First-principles data

Formula & Space group & System & Theory & Remark & Result & expt. \\
\hline
PdBaO3 & P6_3mc, #186 & - & SevenNet-0 (machine-learned potential) & - & formation energy -1.4 eV per atom & - \\
Al2S3 & Imm2, #44 & - & HSE & - & calculated band gap 3.1 eV & Al2S3 (P61): band gap 4.1 eV \\
Al4InAsSb4 & R3m, #160 & in the GaAl4AsSb4 lattice & HSE & - & calculated band gap 1.3 eV & - \\
Ta3Mo5 & Cmmm & - & PET-MAD-S 1.6 (machine-learned potential) & without LO-TO splitting & highest zone-center phonon 228 cm⁻¹ & - \\
H4GeNCl3 & R3, #146 & external pressure of 1 GPa & HSE06+D3 & - & calculated smallest direct gap 2.972 eV & - \\
Tl2AgKO2 & Cm, #8 & in the KNaTl2O2 lattice & r²SCAN & without LO-TO splitting & highest zone-center phonon 363 cm⁻¹ & - \\
Pd2Ba & P6/mmm, #191 & - & HSE & - & lowest optical phonon at the zone centre (negative if imaginary) 61.51 cm⁻¹ & - \\
Y2CN2O2 & P-3m1, #164 & in the Lu2CN2O2 lattice & r²SCAN & - & mean distance to the nearest neighbour 1.767 Å; mean distance from the Y site to its 7 nearest neighbours 2.330 Å & - \\
ZnCu2SiSSe3 & Cm, #8 & - & r²SCAN-L & - & calculated band gap 0.8 eV & - \\
GaCuHf2 & Fm-3m, #225 & - & r²SCAN & - & formation energy -0.3 eV per atom & - \\
Ag2Pd4La & I4/mmm, #139 & - & vdW-DF-C09 & - & density of states within about 0.2 eV of the Fermi level 0.405 states/eV per atom & - \\
ZnCu2La2 & Immm, #71 & - & HSE & - & density of states within about 0.2 eV of the Fermi level 0.591 states/eV per atom & - \\
W2Ba3O9 & R-3m, #166 & - & MACE-MPA-0+D3(BJ) (machine-learned potential) & - & volume 15 Å³ per atom & W2Ba3O9 (R-3c): volume 14.77 Å³/atom (diffraction) \\
Zn3CdTe4 & P3m1, #156 & - & PET-MAD-S 1.6 (machine-learned potential) & - & volume 30 Å³ per atom & - \\
Pd3Pt6ScY2 & C2/m, #12 & - & GGA-PBEsol & - & longitudinal speed of sound in a polycrystal 4.472 km/s; transverse speed of sound in a polycrystal 2.317 km/s; elastic Debye temperature 304.5 K & - \\
BeGePAs & I2_12_12_1, #24 & - & GGA-PBEsol & - & volume 18 Å³ per atom & - \\
zinc-blende MgSe & - & (110) in-plane biaxial strain of +3% & GGA-PBEsol & - & volume 27 Å³ per atom & - \\
GaCuPdBa & R3m, #160 & - & HSE & - & formation energy -0.5 eV per atom & - \\
Cu2Nb2Sr & I4/mmm, #139 & - & vdW-DF3-opt2 & - & formation energy 0.3 eV per atom & - \\
InAgSe2 & R-3m, #166 & - & DFT-LDA & - & volume 21 Å³ per atom & InAgSe2 (I-42d): volume 27.27 Å³/atom (diffraction) \\
RhZrP & F-43m, #216 & - & PET-OMat-S+D3(BJ) (machine-learned potential) & without LO-TO splitting & highest zone-center phonon 257 cm⁻¹ & - \\
AgMgSr2 & R3m, #160 & - & r²SCAN+SOC & - & volume 39 Å³ per atom & - \\
MgEu3Se2Te2 & R3m, #160 & - & PBEsol+U & - & largest spin moment on one atom 6.739 μB & - \\
AlSr2O4 & I4/mmm, #139 & - & GGA-PBEsol & without LO-TO splitting & highest zone-center phonon 647 cm⁻¹ & - \\